Simulation summary

Task: estimate the mBEEF result for D019 WIr₃ (+0.8% (112̄0) biaxial strain).
Answer: calculated bandgap 0.00 eV

Q: What does DFT (r2SCAN) give for Ni₅Ge (space group Cmme) (treated as non-magnetic)?
A: The calculated bandgap is 0.00 eV.

Task: estimate the hybrid DFT (HSE06) result for VW₃C₂N₂ (space group P3m1).
Answer: calculated bandgap 0.00 eV

Q: What does DFT-LDA give for ordered In₀.₅Ga₀.₅P₀.₇₅As₀.₂₅ (space group P3m1) (remark: doubtful: the gap is so narrow that the bands may be crossed or inverted)?
A: The calculated bandgap is 0.10 eV.

Task: estimate the HSE12 result for molybdenum mononitride (space group P6₃/mmc) (shear strain of +1.5% between the [0001] and [112̄0] directions).
Answer: calculated bandgap 0.00 eV
In experiments on unstrained MoN (P63mc), the band gap is 0 eV (a metal, no gap).

Q: What does DFT-LDA give for NiAl₄ (space group I4/m) (ε_biax = +2.4% in the (001) plane, all other strains zero)?
A: The calculated bandgap is 0.00 eV.

Q: What does DFT (PBEsol) give for ordered NiGe₀.₅Si₀.₅ (space group P4/nmm) (+1.5% (001) biaxial strain)?
A: The calculated bandgap is 0.00 eV.

Task: estimate the WC result for Fe₈Al₃ (space group R3̄m) (treated as non-magnetic).
Answer: calculated bandgap 0.00 eV

Q: What does BEEF-vdW give for ordered W₀.₅Mo₀.₅S₁.₂₅Te₀.₇₅ (space group P3m1) (uniaxial strain ε = -1.6% along [112̄0])?
A: The calculated bandgap is 0.17 eV.

Q: What does OFR2 give for Pt4Cu3Al (space group I4/mmm) (+2% biaxial strain in the (001) plane, other dimensions held)?
A: The calculated bandgap is 0.00 eV.

Task: estimate the DFT (r2SCAN) result for Zr5Co2SiGe3 (space group P3m1).
Answer: calculated bandgap 0.00 eV

Q: What does r²SCAN+rVV10 give for C4Cl6Ge2O4Ru (space group P21/c) (at 2 GPa)?
A: The calculated bandgap is 3.49 eV.

Q: What does DFT (PBEsol) give for RbMgAs (space group P4/nmm) (fixed RbMgSb cell)?
A: The calculated bandgap is 0.61 eV.

Q: What does hybrid DFT (HSE06) give for TiCu₅ (space group F4̄3m)?
A: The calculated bandgap is 0.00 eV.

Q: What does r²SCAN+D3(BJ) give for Zr₃Se₂ (space group I4/mmm) (at p = 4.5 GPa)?
A: The calculated bandgap is 0.00 eV.

Q: What does DFT (PBEsol) give for Ni₂CrTaO₆ (space group R3)?
A: The calculated bandgap is 0.62 eV.